Computed values

* Se1 Te2 (R3m, #160), isolated sheet, 2 layers: HSEsol (remark: doubtful) electron affinity 5.36 eV
* C3 Ga1 Nb2 Ti2 (P63/mmc, #194), Mn(Ti) defect, 8.33% Mn: PBEsol electronic density of states near the Fermi level (within about 0.4 eV) 0.432 states/eV per atom, near-EF spin polarization -1.17 %, cell spin magnetic moment 0.547 μB, largest single-site spin moment (m_max) 0.962 μB
* S4 Se3 Zn7 (Cm, #8), V(Se)^{0} defect (site 2 of 3), 28-atom cell: DD-r2SCANH theoretical largest Eg near the Fermi energy 2.444 eV, theoretical electronic gap between occupied and empty levels 2.444 eV
* Br1 Cs4 F1 H2 (Pmmm, #47): HSE06 average volume per atom 36.7 A^3/atom
* Ni5 Pd1 Pt2 (R3m, #160): TM electronic density of states near the Fermi level (within about 0.4 eV) 1.200 states/eV per atom, near-EF spin polarization -62.99 %, largest single-site spin moment (m_max) 0.831 μB
* beta-MgMoO4, Se(O) defect (site 1 of 5), 1 in 32: r²SCAN (remark: doubtful: the cell isn't fully relaxed) substitutional energy 5.30 eV
* Au1 N2 Se1 (P-1, #2): rev-vdW-DF2 CBM effective mass 0.83 m_e
* Co1 Sn8 (P31m, #157), V(Sn)^{0} defect (next to 1 Co and 8 Sn), 27-atom cell: PBEsol electronic density of states near the Fermi level (within about 0.4 eV) 0.578 states/eV per atom
* Ca1 Mg1 P1(100) slab (I4/mmm, #139), 6.1 Å film: PBEsol work function 3.43 eV
* BaCaZnS3 (Cmcm), neutral S vacancy (5-fold site), 36-atom cell: r²SCAN largest atomic shift in the host crystal 0.539 Å
* Ba1 Pt3(11-20) slab (R-3m, #166), 4.5 Å film: HSEsol+SOC (remark: doubtful) theoretical energy gap 0.36 eV
* Cu1 Nb1 Ti1 (P4/nmm, #129): PBEsol bulk modulus B0 152 GPa
* As2 Ga1 In4 P3(100) slab (Imm2, #44), 8.3 Å film: PET-OMAD-S (machine-learned potential) surface energy 0.61 J m-2
* Co1 Ni2 Sn4(001) slab (C2/m, #12), 15.0 Å film: SevenNet-0 (machine-learned potential) surface energy 0.63 J m-2
* Ga1 Ge2 Sb1(110) slab (I-42d, #122), 6.3 Å film: r²SCAN surface energy 0.74 J m-2
* Fe2 Ni3 Pt4 (C2/m, #12): PBEsol cell parameter a 8.191 Å, cell parameter along the b axis 3.755 Å, c 7.847 Å, D_calc 15.35 g/cm3, mean nearest-neighbour (NN) spacing 2.564 Å, cell angle beta (conventional cell) 106.7 deg
* HfSSe (C2/c), sheet, 1 layer: r2SCAN+D3(BJ) cleavage energy Ecl 0.33 J m-2
* Cr1 Nb3(110) slab (Fm-3m, #225), 6.7 Å film: HSE06 theoretical energy gap 0.00 eV
* Ir1 Rh6 Zn1 (P4/mmm, #123), Cu(Rh) defect (next to 4 Ir and 8 Rh), 1 in 24: HSE06 electronic density of states near the Fermi level (within about 0.4 eV) 0.602 states/eV per atom
* S1 Se5 Sn6(010) slab (C2/m, #12), 18.9 Å film: r²SCAN surface energy 0.27 J m-2
* Ni4Pd2InSn (Amm2): PBEsol enthalpy of formation -0.25 eV per atom
* Ta3NbRh12 (Im-3m): PBEsol electronic density of states near the Fermi level (within about 0.4 eV) 0.605 states/eV per atom, excess enthalpy over a mechanical mixture of Pm-3m TaRh3 and Pm-3m NbRh3 0.542 meV atom⁻¹
* Ba2H3I (P-3m1): HSE06 cell parameter a 4.499 Å, c 8.091 Å, D_calc 4.738 g/cm3, mean nearest-neighbour (NN) spacing 2.827 Å, minimum interatomic distance 2.618 Å [observed: a = 4.519 Å (single crystal, single-crystal X-ray diffraction)]
* Pd1 Rh1 Sc2 (P4/mmm, #123): WC electronic density of states near the Fermi level (within about 0.2 eV) 0.579 states/eV per atom, mean carrier speed at the Fermi energy 5.150 10⁵ m/s